delafossite AgInO2 (R-3m) / optB88-vdW / energy of formation: -1.21 eV per atom
BiO(IO3) (Pca21) / BLYP / volume: 16.9 Å³ per atom [experiment: volume 14.96 Å³/atom (296 K, diffraction)]
corundum-type Co4Nb2O9 / PBE0 / energy of formation: -2.12 eV per atom
Ba4Ru3O10 (Cmce) / DFT (PBEsol) / bulk modulus: 112 GPa [experiment: bulk modulus 113.3 GPa (X-ray diffraction to 5.4 GPa)]